| formula | space group | system | method | result | experimental value |
|---|---|---|---|---|---|
| tetragonal Ag3Cd2F7 | I4/mmm | at 16 GPa | HSE06 hybrid DFT | computed smallest direct gap 2.693 eV | - |
| cubic Kr | Fm-3m | at 4 GPa | DD-RSH-CAM | computed smallest direct gap 11.78 eV | Kr (solid, Fm-3m) at ambient pressure: band gap = 11.7 eV |
| triclinic C10H11NTe | P-1 | at 1 GPa | HSE06+D3(BJ) | computed smallest direct gap 3.716 eV; hole effective mass (harmonic mean over directions) 2.454 m0 | - |
| γ-TeO2 | - | -2% uniaxial strain along [001] | SG4 | computed smallest direct gap 2.988 eV | unstrained TeO2 (alpha-TeO2 (paratellurite), P41212): smallest direct gap = 3.79 eV (powder, diffuse reflectance spectroscopy) |